{"compound": "Ti", "space_group": "Pm-3n", "method": "SCAN+rVV10", "density of states within about 0.2 eV of the Fermi level [states/eV per atom]": 1.568, "spin polarisation near the Fermi level [%]": -27.71, "largest spin moment on one atom [μB]": 0.730}
{"compound": "rhombohedral In₂Al₅P₃As₄", "space_group": "No. 160", "system": "at p = 3 GPa", "method": "SCAN", "electron effective mass [electron masses]": 0.33}
{"compound": "BaSnBi2", "space_group": "Cmcm", "system": "+2% biaxial strain in the (100) plane", "method": "GGA-PBEsol", "volume [Å³ per atom]": 34.0}
{"compound": "Eu2STe", "space_group": "P4/mmm", "method": "r²SCAN", "remark": "doubtful: the average over energy may be far from the value at the Fermi level itself, and can even change the other way", "density of states within about 0.2 eV of the Fermi level [states/eV per atom]": 1.699}
{"compound": "CaGa4O7", "space_group": "C2/c", "method": "r²SCAN", "shortest distance from Ca to its first shell of neighbours [Å]": 2.317, "longest distance from Ca to its first shell of neighbours [Å]": 2.354}
{"compound": "cubic Nb₃Ir", "space_group": "No. 223", "system": "(111) biaxial strain, ε = -2.4%", "method": "r²SCAN", "volume [Å³ per atom]": 16.6, "measured": "unstrained Nb3Ir (Pm-3n): volume 16.92 Å³/atom (diffraction)"}
{"compound": "rhombohedral MnCoF₆", "space_group": "No. 148", "method": "HISS", "computed band gap [eV]": 3.11}
{"compound": "cubic ZrRuMnAl", "space_group": "No. 216", "method": "MACE-MPA-0 (machine-learned potential)", "remark": "without LO-TO splitting", "highest zone-center phonon [cm⁻¹]": 281}
{"compound": "monoclinic Fe₃Pd₃Pt₂Ni₂", "space_group": "No. 6", "system": "lattice parameters set to Fe₃Co₃Pt₂Ni₂ values", "method": "GGA-PBEsol", "mean distance to the nearest neighbour [Å]": 2.409, "mean distance from the Pd site to its first shell of neighbours [Å]": 2.618}
{"compound": "monoclinic YSc₄GaN₆", "space_group": "No. 10", "system": "+3% strain applied along the [100] axis", "method": "SevenNet-l3i5 (machine-learned potential)", "energy relative to the unstrained cell [meV/atom]": 9.155, "uniaxial stress, positive in tension [GPa]": 8.056}
{"compound": "rhombohedral Ag₄Pt", "space_group": "No. 166", "method": "r²SCAN", "remark": "without LO-TO splitting", "highest zone-center phonon [cm⁻¹]": 168}
{"compound": "orthorhombic Ag₉Pt", "space_group": "No. 47", "method": "rev-vdW-DF2", "remark": "doubtful: it includes the strain energy of another functional's geometry", "formation energy [eV per atom]": 0.01}
{"compound": "monoclinic Mg₃Sn₄GeO₈", "space_group": "No. 6", "system": "at p = 3 GPa", "method": "rev-vdW-DF2", "volume [Å³ per atom]": 15.2}
{"compound": "La2Ni4ZnGa3", "space_group": "P-4m2", "system": "+2.4% uniaxial strain along [110]", "method": "MACE-MPA-0 (machine-learned potential)", "energy relative to the unstrained cell [meV/atom]": 0.692, "uniaxial stress, positive in tension [GPa]": 0.513}
{"compound": "tetragonal LaAu₂ZnSn", "space_group": "No. 129", "method": "r²SCAN", "computed band gap [eV]": 0.00}
{"compound": "CuGeF4", "space_group": "C2/c", "system": "on the lattice of MnGeF4", "method": "PBE0", "largest spin moment on one atom [μB]": 0.824}